First-principles data

Y2ScZr3N6 [C2/m], (010) face, 14.7-Å-thick slab by hybrid DFT (HSE06) → density of states within about 0.2 eV of the Fermi level 0.318 states/eV per atom
V2MoRu [P4/mmm] by vdW-DF2 → density of states within about 0.4 eV of the Fermi level 0.749 states/eV per atom
Sc3Rh2, thin (0001)-oriented layer, around 11 angstroms thick, outermost scandium swapped out for hafnium by MS1 → work function 2.87 eV
NaLi2Sc6Nb3N12 [Fmm2] by hybrid DFT (HSE06) → hole mass (harmonic mean over directions) 1.102 m_e, energy of mixing from LiSc2NbN4 and NaSc2NbN4 in the Fmm2 structure 0.018 meV/atom
As2SSe2 [C2/m], silicon at the arsenic position (6-fold site), site fraction 1/12 by mBEEF → calculated widest gap near the Fermi level 0.799 eV, calculated gap between filled and empty levels 0.000 eV [expt.: undoped As2SSe2 (amorphous): optical gap = 1.62 eV (298 K, glass; edge at 15% transmission, 0.178 cm thick (absorption about 8 cm-1), optical transmission)]
LaPt4 [I4/mmm] by optB88-vdW → calculated band gap 0.00 eV
BaMgGa3 [I-4m2], (100) face, 13.5-Å-thick slab by DFT-PBEsol → mean distance to the nearest neighbour 2.806 Å, distance between the film's outermost nuclei 11.72 Å, shortest distance between two atoms 2.586 Å
WNi4 [C2/m], gold at the nickel position, site fraction 1/24 by optB86b-vdW (remark: doubtful: it includes the strain energy of another functional's geometry) → substitution energy 0.75 eV
Be3ZnO4 [I-42m] by DFT (r2SCAN) → lattice constant a 4.021 Å, lattice constant c 7.838 Å
germanium ditelluride (GeTe2) [I-42d], (110) face, 8.3-Å-thick slab by HSE12 (remark: doubtful: it includes the strain energy of another functional's geometry) → surface energy 0.46 J/m²
K2LiScCl6 [I4/m], (100) face, 3.4-Å-thick slab by DFT-PBEsol → ionization potential 6.48 eV
VNi5 [Cmmm], (100) face, 7.0-Å-thick slab by OFR2 → work function 4.76 eV
ZrCu7Al5 [C2], neutral antisite copper on the aluminum sublattice (next to 4 Al, 6 Cu and 2 Zr), 26-atom simulation cell by EV93 → density of states within about 0.4 eV of the Fermi level 0.362 states/eV per atom
Hf5IrGa2 [Fmmm], neutral Xe interstitial, 32-atom cell by MS-B86bl → density of states within about 0.4 eV of the Fermi level 0.857 states/eV per atom
ordered GaP0.75Sb0.25 [P3m1], neutral vacant phosphorus site (site 1 of 3), 32-atom simulation cell by hybrid DFT (HSE06) (remark: doubtful) → net spin moment of the cell 0.500 μB, largest spin moment on one atom 0.129 μB
ordered WGe0.5Si1.5 [Immm], (010) face, 11.9-Å-thick slab by DFT (r2SCAN) → mean distance to the nearest neighbour 2.560 Å, distance between the film's outermost nuclei 11.06 Å, shortest distance between two atoms 2.437 Å
YClBr2 [C2/m], selenium at the bromine position, site fraction 1/16 by r²SCAN+D3(BJ) → substitution energy 2.62 eV
SrHN [Cmcm] by DFT-PBEsol → volume 14.6 Å³ per atom
Sr2AgZn [P4/mmm] by DFT-PBEsol → elastic constant C13 21.06 GPa, elastic constant C33 50.05 GPa, elastic constant C44 20.30 GPa, Poisson's ratio (Hill average) 0.252, longitudinal speed of sound in a polycrystal 3.294 km/s, transverse speed of sound in a polycrystal 1.897 km/s
lithium platinate (Li2PtO3) [C2/m], (010) face, 4.5-Å-thick slab by DFT (r2SCAN) → surface energy 2.99 J/m²
ordered SrPt2Ga0.5Al1.5 [P-4m2] by DFT-PBEsol → density of states within about 0.4 eV of the Fermi level 0.491 states/eV per atom
Ti3Ag4 [I4/mmm] by DFT-PBEsol → lattice constant a 3.303 Å, lattice constant c 21.08 Å, density 8.305 g/cm³, mean distance to the nearest neighbour 2.765 Å, mean distance from Ag to its 10 nearest neighbours 2.821 Å
ordered Mg0.25Cd0.375Hg0.375Se0.25Te0.75 [P1] by DFT-PBEsol (remark: doubtful: it relaxed to a cell whose proportions differ from the given one's by over 8%) → energy of formation -0.41 eV per atom
Ru4RhAl5 [P4/mmm] by PET-OMAD-S (machine-learned potential) (remark: without LO-TO splitting) → top optical phonon 365 cm⁻¹
bismuth oxyselenide (Bi2O2Se) [C2/c], (100) face, 8.3-Å-thick slab by DFT (r2SCAN) → ionization potential 4.70 eV [expt.: Bi2O2Se (I4/mmm): ionisation energy = 5.1 eV (n-type, valence band level)]
ordered CdS0.4Se0.6 [Imm2], (100) face, 4.2-Å-thick slab by DFT-PBEsol → surface energy 0.31 J/m²
PtPd2Ag3 [P-3m1] by SOGGA → bulk modulus 177 GPa
ZnN6 [P1], neutral chlorine at an interstitial site, supercell of 28 atoms, under zinc-rich conditions by r²SCAN+D3(BJ)-ATM (remark: doubtful: it includes the strain energy of another functional's geometry) → defect formation energy 0.68 eV
CaCu2O2 [I41/amd] by hybrid DFT (HSE06) → volume 13.4 Å³ per atom
yttrium indium oxide (YInO3) [P63cm], ruthenium at the indium position, site fraction 1/6 by r²SCAN+D3(BJ)-ATM (remark: doubtful) → calculated widest gap near the Fermi level 0.842 eV [expt.: undoped YInO3 (P63cm): band gap = 3.8 eV (powder, diffuse reflectance edge)]
ordered Mg0.25Zn0.75S0.875Se0.125 [Cm], neutral vacant magnesium site (site 1 of 2), 32-atom simulation cell by DFT (r2SCAN) → mean outward shift of the defect site's first shell of neighbours -0.005 Å, largest shift of a host atom 0.165 Å
rock-salt InP [Fm-3m], Y substituting for In, 1 in 16 by hybrid DFT (HSE06) (remark: doubtful) → substitution energy -3.09 eV